Compound, Space group, Case, Method, Remark, Result, experiment
Y₄PO₄I, C2/m, -, PBEsol, doubtful: the gap is so narrow that the bands may be inverted, electron effective mass 1.93 electron masses, -
CoPdOS, R3m, +1% (11-20) biaxial strain, PBEsol, -, "mean Fermi velocity 2.665 10⁵ m/s; energy relative to the unstrained cell 2.713 meV/atom; mean in-plane stress, positive in tension 3.508 GPa", -
IrO2, -, "sheet, +2% biaxial strain in its plane", MACE-MPA-0 (machine-learned potential), -, "energy relative to the unstrained cell 10.29 meV/atom; mean in-plane stress, positive in tension 2.782 N/m", -
Ge2SeTe, R-3m, -, PBEsol, doubtful: the gap is so narrow that the bands may be crossed or inverted, theoretical smallest direct gap 0.106 eV, -
NbSi₆C₇, R3m, -, PBEsol, -, density of states within about 0.4 eV of the Fermi level 0.175 states/eV per atom, -
Zn2Ag2AlAs, P4mm, -, PBE, -, density of states within about 0.2 eV of the Fermi level 0.257 states/eV per atom, -
AgAlTe₂ (silver aluminium telluride), P-3m1, -, PBEsol, -, volume 24.5 Å³ per atom, AgAlTe2 (I-42d): volume 29.31 Å³/atom (diffraction)
ordered SrAgAs₀.₅Sb₀.₅, P-6m2, -, PET-MAD-S 1.6 (machine-learned potential), without LO-TO splitting, highest zone-center phonon 177 cm⁻¹, -
Mo₂NbZr₃N₆, Cm, -0.5% (010) biaxial strain, r2SCAN, -, volume 11.4 Å³ per atom, -
CuW, Pmma, in the WIr lattice, PBEsol, -, theoretical band gap 0.00 eV, -
ZnPbS₂, R3m, -, HSE06@PBE, -, theoretical band gap 1.28 eV, -
MoZrC₂, P4/mmm, uniaxial strain ∥ [001]: +2.25%, revPBE, -, theoretical band gap 0.00 eV, -
MnCaLi₃As₃, R-3, -, r2SCAN, doubtful: it includes the strain energy of another functional's geometry, formation energy -0.73 eV per atom, -
ordered Hf₀.₂₅Zr₀.₇₅O₂, Amm2, -1% (010) biaxial strain, PBEsol, -, volume 10.9 Å³ per atom, -
CoNi3Ge2Si2, Pm, -0.75% biaxial strain in the (001) plane, PBE, -, volume 12.7 Å³ per atom, -
SnZrBa₂O₆, P4/mmm, -, PBE, -, volume 14.9 Å³ per atom, -